Calculated properties

h-BN-type magnesium monoxide
functional: LDA
remark: doubtful: it includes the strain energy of another functional's geometry
ΔE relative to the B1 phase: 77.66 meV per atom

ScN [P-6m2]
functional: r²SCAN
remark: doubtful: it includes the strain energy of another functional's geometry
ΔE relative to the B1 phase: 549.5 meV per atom

orthorhombic GeS (germanium(II) sulfide) [Ibam, orthorhombic]
functional: RPBE
remark: doubtful: it includes the strain energy of another functional's geometry
ΔE relative to the B1 phase: 65.57 meV per atom

CsCl-type silver monochloride
functional: r²SCAN
remark: doubtful: it includes the strain energy of another functional's geometry
ΔE relative to the B1 phase: 120.5 meV per atom

orthorhombic GeTe (germanium(II) telluride) [Pnma, orthorhombic]
functional: PET-OMat-S (machine-learned potential)
remark: doubtful: it includes the strain energy of another functional's geometry
ΔE relative to the B1 phase: -8.78 meV per atom

hexagonal GeSe (germanium(II) selenide) [P6_3mc, hexagonal]
functional: PW91
remark: doubtful: it includes the strain energy of another functional's geometry
ΔE relative to the B1 phase: 112.8 meV per atom

WC-type hafnium(III) nitride
functional: PBEsol
remark: doubtful: it includes the strain energy of another functional's geometry
ΔE relative to the B1 phase: 396.3 meV per atom

PbSe [Cmcm]
functional: rev-vdW-DF2
ΔE relative to the B1 phase: 44.65 meV per atom

PbTe [P63/mmc]
functional: MACE-MPA-0 (machine-learned potential)
ΔE relative to the B1 phase: 88.50 meV per atom

ScAs [P63/mmc], started as NiAs type
functional: PBE
remark: doubtful: it includes the strain energy of another functional's geometry
ΔE relative to the B1 phase: 74.71 meV per atom

WC-type niobium(III) nitride [P-6m2, hexagonal]
functional: LDA
remark: doubtful: it includes the strain energy of another functional's geometry
ΔE relative to the B1 phase: -165.0 meV per atom

CaS [P63/mmc]
functional: PET-OMat-S+D3(BJ) (machine-learned potential)
ΔE relative to the B1 phase: 185.4 meV per atom

hexagonal SrO (strontium monoxide) [P6_3/mmc, hexagonal], started as wurtzite
functional: MACE-MPA-0 (machine-learned potential)
ΔE relative to the B1 phase: 47.06 meV per atom

hexagonal CsCl (caesium chloride) [P6_3/mmc, hexagonal]
functional: PET-MAD-S 1.6 (machine-learned potential)
ΔE relative to the B1 phase: 54.62 meV per atom

tetragonal VN (vanadium(III) nitride) [P4/nmm, tetragonal]
functional: WC
remark: doubtful: it includes the strain energy of another functional's geometry
ΔE relative to the B1 phase: -13.74 meV per atom

hexagonal YN (yttrium(III) nitride) [P-6m2, hexagonal]
functional: LDA (VWN)
remark: doubtful: it includes the strain energy of another functional's geometry
ΔE relative to the B1 phase: 472.7 meV per atom

BaS [P63/mmc], started as NiAs type
functional: LDA
ΔE relative to the B1 phase: 101.3 meV per atom

InTe [P63/mmc]
functional: LDA
remark: doubtful: it includes the strain energy of another functional's geometry
ΔE relative to the B1 phase: 23.26 meV per atom

galena (PbS) [Fm-3m], started as R3m
functional: PBE
ΔE relative to the B1 phase: 0.00 meV per atom
Poisson's ratio (Voigt–Reuss–Hill average): 0.262
polycrystalline longitudinal elastic wave velocity v_l: 3.618 km/s
polycrystalline shear wave velocity: 2.054 km/s
Debye temperature Θ_D from the average sound velocity: 226.9 K
measured: Poisson's ratio = 0.27 (polycrystal, PECS sintered), longitudinal speed of sound = 3.65 km/s (from the elastic moduli and density), transverse speed of sound = 1900 m/s (300 K, ultrasonic pulse-echo), Debye temperature = 227 K (200 K, calorimetric)

hexagonal NaCl (common salt) [P6_3/mmc, hexagonal]
functional: LDA
ΔE relative to the B1 phase: 61.83 meV per atom

B2 silver monobromide
functional: r2SCAN+D3(BJ)+SOC
ΔE relative to the B1 phase: 167.8 meV per atom

CsCl-type rubidium bromide
functional: revPBE+D3(BJ)
ΔE relative to the B1 phase: 3.08 meV per atom

wurtzite magnesium selenide [P6_3mc, hexagonal]
functional: rSCAN
ΔE relative to the B1 phase: -19.85 meV per atom

cinnabar CdTe [P3121]
functional: PBEsol
ΔE relative to the B1 phase: -41.77 meV per atom